Task: estimate the GGA-PBE result for orthorhombic LaNi₄Pt (Cmmm, orthorhombic).
Answer: cell volume per atom 15 Å³ per atom

Q: What does GGA-PBEsol give for rhombohedral ScInN₂ (101̄0) (R3̄m, rhombohedral) (3.8 Å thick film)?
A: The computed minimum vertical band gap is 0.413 eV.

Task: estimate the GGA-PBE result for rhombohedral CdZn₄S₄Te (R3m, rhombohedral) (remark: without LO-TO splitting).
Answer: maximum zone-center phonon frequency (no LO-TO splitting) 320 cm-1

Task: estimate the r²SCAN result for a neutral Pt vacancy in PtCu2 (I4/mmm) (27-atom cell).
Answer: mean radial displacement of the defect's first coordination shell (positive outward) -0.075 angstrom and largest atomic shift in the host crystal 0.287 angstrom

Task: estimate the PBE+D3(BJ) result for alpha-CsCl (110) (Pm3̄m, cubic) (11.5 Å thick film) (remark: doubtful: it includes the strain energy of another functional's geometry).
Answer: specific surface energy 0.3 J/m2

Task: estimate the r²SCAN result for a neutral single vacancy (V_Ge) in cubic Ge (Ia3̄, cubic) (cell size N_atoms = 32).
Answer: electronic DOS in a window of about ±0.4 eV centered on the Fermi energy 0.201 states/eV per atom

Q: What does GGA-PBEsol give for orthorhombic NiB (001) (Cmcm, orthorhombic) (10.4 Å thick film)?
A: The electronic DOS in a window of about ±0.2 eV centered on the Fermi energy is 0.285 states/eV per atom.

Task: estimate the GGA-PBE result for zinc-blende InBi (110) (4.8 Å thick film).
Answer: mean nearest-neighbor separation 2.931 angstrom, film thickness t from the outermost nuclear positions 3.116 angstrom and closest atom–atom distance 2.931 angstrom

Q: What does GGA-PBE give for the (11-20) surface of K4ZnP2 (R-3m) (11.3 Å film)?
A: The electron affinity χ is 2.2 eV.

Q: What does GGA-PBE give for alpha-WSi₂ (with -0.5% equibiaxial strain applied parallel to (001))?
A: The electronic DOS in a window of about ±0.4 eV centered on the Fermi energy is 0.132 states/eV per atom.

Q: What does GGA-PBE give for inverse Heusler Fe₂NiSi (110) (7.9 Å thick film)?
A: The total magnetic moment per atom is 1.2 μB/atom.

Q: What does SevenNet-0 (machine-learned potential) give for tetragonal Ba₄Hf₂Zr₂S₁₁O (I4/mmm, tetragonal)?
A: The formation enthalpy is -1.9 eV/atom.

Q: What does LDA give for tetragonal WAs (110) (I4₁md, tetragonal) (3.5 Å thick film)?
A: The specific surface energy is 1.7 J/m2.

Task: estimate the r2SCAN+D3(BJ) result for a substitutional Sb impurity at the Cd site (Sb_Cd) in CdTe (1/16 substitution).
Answer: largest on-site spin moment 0.252 μ_B

Q: What does PBE0 give for antifluorite K₂O?
A: The computed largest Eg near the Fermi energy is 3.866 eV and the computed gap between the highest occupied and lowest unoccupied levels is 3.866 eV.

Task: estimate the revPBE result for rhombohedral FePd (R3̄m, rhombohedral).
Answer: total magnetic moment per atom 1.6 μB/atom
In the lab, FePd (alloy, Fm-3m) shows a saturation moment per atom of 1.685 μB (magnetic induction).